Simulation summary

When tetragonal Ba2CoAgC [#123] (pressure: 6 GPa) is calculated with DFT (PBEsol), the volume is 21.8 Å³ per atom. When tetragonal RuCo2Al3 [#123] is calculated with DFT (PBEsol), the volume is 12.0 Å³ per atom. When tetragonal NbNi [#123] (same cell size and shape as VNi) is calculated with SOGGA11 (remark: without LO-TO splitting), the highest zone-center phonon frequency is 279 cm⁻¹. We ran PET-OMAD-S (machine-learned potential) on orthorhombic Cd2TiSe2S2 [#42] and found that its lowest optical phonon at the zone centre (negative if imaginary) is 42.51 cm⁻¹. When orthorhombic Ba4BiSbO8 [#65] is calculated with r²SCANh, the calculated band gap is 2.74 eV. When cubic Nb3Ru [#223] is calculated with OFR2, the volume is 16.7 Å³ per atom. We ran DFT (r2SCAN) on In3Al2N2P3 [R3m] (+2.4% uniaxial strain along [1-100]) and found that its lattice constant a is 3.852 Å, its lattice constant c is 46.26 Å, its density is 4.425 g/cm³, its mean distance to the nearest neighbour is 2.218 Å, its shortest distance from Al to its first shell of neighbours is 1.869 Å and its longest distance from Al to its first shell of neighbours is 2.357 Å. In the lab, CaZn2P2 (P-3m1) shows a volume of 19.31 Å³/atom (diffraction). We ran DFT (PBEsol) on trigonal CaZn2P2 [#164] and found that its volume is 18.5 Å³ per atom. We ran OFR2 on tetragonal RbCoSe2 [#119] (remark: doubtful: it includes the strain energy of another functional's geometry) and found that its formation energy is -0.56 eV per atom. When Al4InNPAs3 [Cm] is calculated with DFT (PBEsol), the transverse speed of sound in a polycrystal is 3.243 km/s, the elastic Debye temperature is 394.0 K and the hole mass (harmonic mean over directions) is 0.380 m_e. When cubic NaPbSb [#216] is calculated with BEEF-vdW, the elastic constant C11 is 36.60 GPa, the elastic constant C12 is 21.78 GPa and the elastic constant C44 is -0.39 GPa. When rhombohedral Zn5S3Te2 [#160] is calculated with DFT (PBEsol) (remark: without LO-TO splitting), the highest zone-center phonon frequency is 327 cm⁻¹. We ran DFT (LDA) on orthorhombic KAlS3 [#36] and found that its volume is 21.8 Å³ per atom. When Al3Tl2P3S3 [Pm] is calculated with DD-RSH-CAM, the calculated smallest direct gap is 2.231 eV. When antifluorite Na2Se [Fm-3m] is calculated with LC-ωPBE, the calculated band gap is 7.64 eV. We ran DFT (PBEsol) on rhombohedral AgTaCl6 [#148] (biaxially strained by +1.5% in the (0001) plane, cell otherwise fixed) and found that its lowest optical phonon at the zone centre (negative if imaginary) is 43.53 cm⁻¹. We ran MS-B86bl on WGe2 [I4/mmm] and found that its volume is 15.0 Å³ per atom. We ran DFT (r2SCAN) on monoclinic InAl3Ga3P4Sb3 [#8] and found that its formation energy is -0.38 eV per atom. We ran DFT (PBEsol) on TiSnO4 [I-4m2] (+4.5% biaxial strain in the (001) plane) and found that its energy relative to the unstrained cell is 34.73 meV/atom and its mean in-plane stress, positive in tension is 9.608 GPa. We ran HSEsol on monoclinic Mo2H [#12] and found that its volume is 10.8 Å³ per atom. When rhombohedral KMg2Cd2Bi3 [#166] is calculated with DFT (LDA) (remark: doubtful: the cell isn't fully relaxed), the calculated band gap is 0.00 eV. We ran DFT (r2SCAN) on rhombohedral Ti2YS [#160] (same cell size and shape as Ti2InS) and found that its lowest optical phonon at the zone centre (negative if imaginary) is 80.95 cm⁻¹. When orthorhombic CaMg2S3 [#71] is calculated with vdW-DF, the volume is 20.5 Å³ per atom. When orthorhombic NbMo4Si [#38] (+2% [001] uniaxial strain, lateral dimensions fixed) is calculated with BEEF-vdW, the calculated band gap is 0.00 eV.